We ran HSE06 on MgAl<sub>2</sub>O<sub>4</sub> [R3m, No. 160] and found that its mean atomic volume is 9.4 Å³/atom. In the lab, MgAl2O4 (Fd-3m) shows a volume of 9.42 Å³/atom (diffraction).

When Ir2Sn2SeS [Pc] (-1.2% biaxial strain in the (010) plane) is calculated with r2SCAN, the mean atomic volume is 19.3 Å³/atom.

We ran PBEsol on Ba<sub>2</sub>CdN<sub>2</sub> [I4/mmm, No. 139] and found that its mean atomic volume is 23.3 Å³/atom.

When Mg<sub>3</sub>Al<sub>2</sub>O<sub>6</sub> [R3m, No. 160] is calculated with r2SCAN+rVV10, the mean atomic volume is 10.4 Å³/atom.

We ran PBEsol+U on GdOF [Cmme, No. 67] and found that its mean atomic volume is 12.1 Å³/atom.

When ordered Sr<sub>0.25</sub>Ca<sub>0.75</sub>O [Pm-3m, No. 221] is calculated with rSCAN, the mean atomic volume is 14.7 Å³/atom.

When Ga<sub>2</sub>Te<sub>2</sub>ClBr [Cm, No. 8] is calculated with r2SCAN+D3(BJ), the mean atomic volume is 32.0 Å³/atom.

When Lu<sub>5</sub>FeAg<sub>4</sub> [P4/mmm, No. 123] is calculated with PBEsol, the mean atomic volume is 20.5 Å³/atom.

When WCo<sub>5</sub> [Cmmm, No. 65] is calculated with PBEsol, the mean atomic volume is 10.9 Å³/atom.

When Li<sub>2</sub>NbO<sub>3</sub> [Immm, No. 71] is calculated with MACE-MPA-0 (machine-learned potential), the mean atomic volume is 9.5 Å³/atom.

When FeIrPtGa [F-43m, No. 216] is calculated with r2SCAN, the mean atomic volume is 14.0 Å³/atom.

We ran PBEsol on FeSi [F-43m, No. 216] and found that its mean atomic volume is 16.6 Å³/atom.